Compound	Space group	Case	experiment	Method	Remark	Result
zinc-blende ZnS	F-43m	+1% uniaxial strain along [110]	unstrained ZnS (F-43m): volume 20.51 Å³/atom (diffraction)	PBE+D3(BJ)	-	volume 19.5 Å³/atom
HfZr3S8	I-42m	-	-	SevenNet-0+D3(BJ) (machine-learned potential)	without LO-TO splitting	highest zone-center phonon 335 cm-1
HfTiCN	No. 123	-	-	r²SCAN	-	density of states within about 0.2 eV of the Fermi level 0.299 states/eV per atom; mean Fermi velocity 6.710 10⁵ m/s
GeSi4	R3m	+1.5% biaxial strain in the (0001) plane	Si0.8Ge0.2 (alloy, amorphous): optical gap 1.62 eV (film, hydrogenated (a-Si1-xGex:H), glow discharge)	r²SCAN	-	theoretical band gap 0.65 eV
V<sub>2</sub>FeBaO<sub>7</sub>	No. 31	-	-	r²SCAN	-	largest spin moment on one atom 3.940 μB
HfTa2Mo3C6	Pm	-	-	PBEsol	-	formation energy -0.37 eV/atom
KHgBr3	R3c	-	-	HSE06	-	theoretical band gap 1.07 eV
InSc<sub>2</sub>N<sub>3</sub>	No. 71	-	-	PBEsol	-	electron effective mass 0.41 m_e
Ta<sub>6</sub>O	No. 12	under biaxial strain of -2% in the (001) plane	-	PBEsol	-	lattice constant a 4.752 Å; lattice constant b 9.399 Å; lattice constant c 4.945 Å; density 16.65 g/cm³; mean distance to the nearest neighbour 2.151 Å; shortest distance from Ta to its first shell of neighbours 2.051 Å
Sn3GeSi2N8	Pm	+2% biaxial strain in the (100) plane	-	PBE	doubtful	hole mass (harmonic mean over directions) 1.738 m_e
NiNa<sub>5</sub>O<sub>4</sub>	No. 31	-	-	PBE+U	-	formation energy -1.43 eV/atom
hexagonal close-packed lithium	-	-	Li (Im-3m): shear modulus 4.24 GPa; Li (bcc, Im-3m): Young's modulus 11.5 GPa	PBEsol	-	density of states within about 0.2 eV of the Fermi level 0.492 states/eV per atom; shear modulus (Hill average) 4.52 GPa; Young's modulus (Hill average) 12.23 GPa; elastic constant C11 20.05 GPa; elastic constant C12 15.20 GPa; elastic constant C13 5.72 GPa
rubidium tetrabromopalladate	No. 123	in the K<sub>2</sub>PdBr<sub>4</sub> lattice	-	r²SCAN	-	theoretical smallest direct gap 1.422 eV
MgHgO2	P3m1	-	-	HSE06	-	theoretical band gap 0.96 eV
InGa<sub>2</sub>P<sub>3</sub>	No. 156	under biaxial strain of -2.25% in the (0001) plane	-	PBEsol	-	hole mass (harmonic mean over directions) 0.220 m_e
InAu<sub>2</sub>	No. 194	-	-	AM05	doubtful: it includes the strain energy of another functional's geometry	formation energy -0.11 eV/atom